- Li2RuBr6 in P-31m: HSE06+D3(BJ) (remark: doubtful: it includes the strain energy of another functional's geometry) formation energy -1.2 eV/atom
- CsRbH2Cl4 in I422: LDA (remark: doubtful: it includes the strain energy of another functional's geometry) formation energy -1.5 eV/atom
- Pb4Ge2TeSe5 in C2/m: WC (remark: doubtful: it includes the strain energy of another functional's geometry) formation energy -0.4 eV/atom
- Ag4Sn in I4/m: SevenNet-l3i5 (machine-learned potential) formation energy 0.0 eV/atom
- Mg4ScZn5 in P4/mmm: MS-PBEl (remark: doubtful: it includes the strain energy of another functional's geometry) formation energy -0.2 eV/atom
- platinum tetrafluoride in I41md: SevenNet-0 (machine-learned potential) formation energy -1.2 eV/atom [expt.: PtF4 (Fdd2): formation enthalpy = -681.2 kJ/mol (at 298 K, by solution calorimetry)]
- Sc2AsSe in P63/mmc: PET-OMAD-S (machine-learned potential) formation energy -1.6 eV/atom
- CaAgCuSi2 in I-4m2: PET-OMat-S (machine-learned potential) formation energy -0.3 eV/atom
- Hf2ZrPd4As4 in I-42m: optB88-vdW (remark: doubtful: it includes the strain energy of another functional's geometry) formation energy -0.6 eV/atom
- Sc2I3 in C2/m: PET-OMat-S+D3(BJ) (machine-learned potential) formation energy -1.3 eV/atom
- AgIn4 in I4/mmm: MACE-MPA-0 (machine-learned potential) formation energy 0.0 eV/atom
- Ge2BiGaTe5 in R3m: LDA (remark: doubtful: it includes the strain energy of another functional's geometry) formation energy -0.1 eV/atom
- IrCo5Ni in I4mm: BLYP (remark: doubtful: it includes the strain energy of another functional's geometry) formation energy 0.1 eV/atom
- TiSn2TaS8 in P2/m: SOGGA (remark: doubtful: it includes the strain energy of another functional's geometry) formation energy -0.8 eV/atom
- Cu2In2SeS3 in C2: r2SCAN+D3(BJ) formation energy -0.6 eV/atom
- SrAuCuGe2 in I-4m2: PET-OMat-S (machine-learned potential) formation energy -0.4 eV/atom